{"compound": "Ca2InS2Br3", "space_group": "C2/m", "method": "r2SCAN meta-GGA", "V/N [Å³/atom]": 31.2}
{"compound": "Li4O(SO4)", "space_group": "F-43m", "method": "r2SCAN+D4", "V/N [Å³/atom]": 11.7}
{"compound": "Li5ON", "space_group": "R3m", "method": "HSE06+D3", "V/N [Å³/atom]": 8.9}
{"compound": "KTaWO6", "space_group": "Cm", "method": "r2SCAN meta-GGA", "V/N [Å³/atom]": 13.5}
{"compound": "Zr2SiTe2", "space_group": "R-3m", "method": "r2SCAN+rVV10", "V/N [Å³/atom]": 25.6}
{"compound": "Sc2Br5Cl", "space_group": "Cm", "method": "r2SCAN+D4", "V/N [Å³/atom]": 30.3}
{"compound": "KCaBN2", "space_group": "I4mm", "method": "r2SCAN meta-GGA", "V/N [Å³/atom]": 15.7}
{"compound": "Zr3Os", "space_group": "P4/mmm", "method": "r2SCAN meta-GGA", "V/N [Å³/atom]": 20.2}
{"compound": "PbGe5Te6", "space_group": "P3m1", "method": "r2SCAN+rVV10", "V/N [Å³/atom]": 29.4}
{"compound": "CsAgSe", "space_group": "P4/nmm", "method": "HSE06+D3", "V/N [Å³/atom]": 28.2}
{"compound": "Th2CH3", "space_group": "R-3m", "method": "r2SCAN meta-GGA", "V/N [Å³/atom]": 12.9}
{"compound": "CsMgH3", "space_group": "P6_3/mmc", "method": "r2SCAN meta-GGA", "V/N [Å³/atom]": 18.4}
{"compound": "TlSbS2", "space_group": "R-3m", "method": "DFT (PBE)", "V/N [Å³/atom]": 26.5, "measured": "TlSbS2 (P-1): volume = 26.66 Å³/atom (diffraction)"}
{"compound": "YCrB4", "space_group": "Cmmm", "method": "r2SCAN meta-GGA", "V/N [Å³/atom]": 9.8, "measured": "YCrB4 (Pbam): volume = 9.87 Å³/atom (diffraction)"}
{"compound": "La3PtIn5", "space_group": "P-62m", "method": "r2SCAN meta-GGA", "V/N [Å³/atom]": 26.9}
{"compound": "NbV2Sn", "space_group": "P42/mmc", "method": "r2SCAN+rVV10", "V/N [Å³/atom]": 16.7}